Calculated properties

MoSnS2Te2 [P-6m2], at 4.5 GPa / LDA / volume: 20.6 Å³ per atom
orthorhombic ordered Ge0.8Si0.2 [Imma, No. 74] / PBE0 / theoretical band gap: 1.48 eV; vs observed: Ge0.8Si0.2 (diamond, random alloy, Fd-3m): band gap = 0.85 eV (300 K)
rhombohedral ScInGa2O6 [R3, No. 146], ε_biax = -0.75% in the (0001) plane / LDA (remark: doubtful) / hole mass (harmonic mean over directions): 1.816 m_e
HfO2 [P42/nmc], +1% biaxial strain in the (110) plane / CHGNet 0.3.0+D3(BJ) (machine-learned potential) (remark: without LO-TO splitting) / highest zone-center phonon: 652 cm⁻¹; vs observed: unstrained HfO2 (P21/c): highest zone-centre phonon = 773 cm⁻¹ (Raman scattering)